DFT results

DFT-PBE run on tetragonal Ba₂HfO₄ [I4/mmm, tetragonal] (remark: without LO-TO splitting) finished: top zone-centre optical mode = 523 1/cm
DFT (LDA) run on tetragonal MgScSe₂I [I4̄m2, tetragonal] (remark: without LO-TO splitting) finished: top zone-centre optical mode = 313 1/cm
MACE-MPA-0 (machine-learned potential) run on hexagonal SiN₂O₇ [P6₃/m, hexagonal] (remark: without LO-TO splitting) finished: top zone-centre optical mode = 933 1/cm
PET-OMat-S (machine-learned potential) run on ilmenite-type LiNbO3 [R-3], +1.2% biaxial strain in the (0001) plane (remark: without LO-TO splitting) finished: top zone-centre optical mode = 741 1/cm [observed: unstrained LiNbO3 (R-3): highest zone-centre phonon 738 cm⁻¹ (powder, Raman scattering)]
optB88-vdW run on 2H-WTe₂ (remark: without LO-TO splitting) finished: top zone-centre optical mode = 232 1/cm
DFT-PBEsol run on trigonal CaGeCO [P3m1, trigonal] (remark: without LO-TO splitting) finished: top zone-centre optical mode = 771 1/cm
EAM (force field) run on orthorhombic FeCuPdNi [Pmm2, orthorhombic] (remark: without LO-TO splitting) finished: top zone-centre optical mode = 267 1/cm
DFT-r2SCAN run on orthorhombic Mg₃SeTe₂ [Imm2, orthorhombic] (remark: without LO-TO splitting) finished: top zone-centre optical mode = 285 1/cm
DFT-PBEsol run on HfSnO4 [P21/c] (remark: without LO-TO splitting) finished: top zone-centre optical mode = 767 1/cm
CHGNet 0.3.0 (machine-learned potential) run on WSeTe, 2D form, ε_biax = -1% in plane (remark: without LO-TO splitting) finished: top zone-centre optical mode = 230 1/cm
DFT-PBEsol run on rhombohedral ordered Mg₀.₅Zn₀.₅O [R3̄m, rhombohedral] (remark: without LO-TO splitting) finished: top zone-centre optical mode = 535 1/cm
DFT-PBEsol run on rhombohedral Ga₇P₄As₃ [R3, rhombohedral], (0001)-plane biaxial strain: +1% (remark: without LO-TO splitting) finished: top zone-centre optical mode = 363 1/cm
PBE+D3(BJ) run on hexagonal InGaSSe [P6̄m2, hexagonal], (0001)-plane biaxial strain: -1.5% (remark: without LO-TO splitting) finished: top zone-centre optical mode = 327 1/cm
MACE-MPA-0 (machine-learned potential) run on cubic Ta₄Co₇Ge₆ [Im3̄m, cubic] (remark: without LO-TO splitting) finished: top zone-centre optical mode = 295 1/cm
MACE-MPA-0 (machine-learned potential) run on In2GeHfO7 [Cm] (remark: without LO-TO splitting) finished: top zone-centre optical mode = 867 1/cm
PET-MAD-S 1.6+D3(BJ) (machine-learned potential) run on rhombohedral Ba₃WO₆ [R3̄, rhombohedral] (remark: without LO-TO splitting) finished: top zone-centre optical mode = 790 1/cm
optB88-vdW run on rhombohedral ordered InSe₀.₅S₀.₅ [R3m, rhombohedral], (0001)-plane biaxial strain: +1.5% (remark: without LO-TO splitting) finished: top zone-centre optical mode = 247 1/cm
PET-OMat-S (machine-learned potential) run on orthorhombic MgCdPCl [Pmm2, orthorhombic] (remark: without LO-TO splitting) finished: top zone-centre optical mode = 385 1/cm
DFT-PBEsol run on Ge3Si5 [P3m1], -0.5% biaxial strain in the (0001) plane (remark: without LO-TO splitting) finished: top zone-centre optical mode = 488 1/cm
PET-MAD-S 1.6 (machine-learned potential) run on ZrTaSiGe [Pmm2] (remark: without LO-TO splitting) finished: top zone-centre optical mode = 361 1/cm
DFT-PBE run on AlNbO4 [Cmmm], +1% biaxial strain in the (001) plane (remark: without LO-TO splitting) finished: top zone-centre optical mode = 778 1/cm
DFT-PBEsol run on rhombohedral CaSrNF [R3m, rhombohedral], (0001)-plane biaxial strain: -0.5% (remark: without LO-TO splitting) finished: top zone-centre optical mode = 459 1/cm
DFT-PBE run on rhombohedral AgCrTe₂ [R3m, rhombohedral], (0001)-plane biaxial strain: +3% (remark: without LO-TO splitting) finished: top zone-centre optical mode = 206 1/cm
DFT-PBEsol run on L12 Au₃Cu, uniaxially strained by +2% along [001] (remark: without LO-TO splitting) finished: top zone-centre optical mode = 168 1/cm
DFT-PBEsol run on SrMgBr4 [P4/mmm] (remark: doubtful; without LO-TO splitting) finished: top zone-centre optical mode = 321 1/cm
DFT-PBEsol run on rhombohedral InGaAl₂P₄ [R3m, rhombohedral], (0001)-plane biaxial strain: -2% (remark: without LO-TO splitting) finished: top zone-centre optical mode = 466 1/cm
DFT-PBEsol run on cubic LiRhAl₂ [Fm3̄m, cubic], (001) plane strained biaxially by +2%, remaining dimensions unchanged (remark: without LO-TO splitting) finished: top zone-centre optical mode = 434 1/cm
DFT-r2SCAN run on B2 NiAl, under 4.5 GPa (remark: without LO-TO splitting) finished: top zone-centre optical mode = 324 1/cm
SevenNet-0 (machine-learned potential) run on monoclinic HfZrTa₂O₈ [Pm, monoclinic] (remark: without LO-TO splitting) finished: top zone-centre optical mode = 536 1/cm
DFT-r2SCAN run on zinc blende ZnTe (remark: without LO-TO splitting) finished: top zone-centre optical mode = 176 1/cm [observed: highest zone-centre phonon 177 cm⁻¹ (zinc blende, single crystal, 300 K, off-resonance Raman)]
PET-OMat-S (machine-learned potential) run on tetragonal PdNiGeSi [P4mm, tetragonal] (remark: without LO-TO splitting) finished: top zone-centre optical mode = 345 1/cm
DFT-PBEsol run on rhombohedral ScInAl₂O₆ [R3, rhombohedral], (112̄0)-plane biaxial strain: +2% (remark: without LO-TO splitting) finished: top zone-centre optical mode = 662 1/cm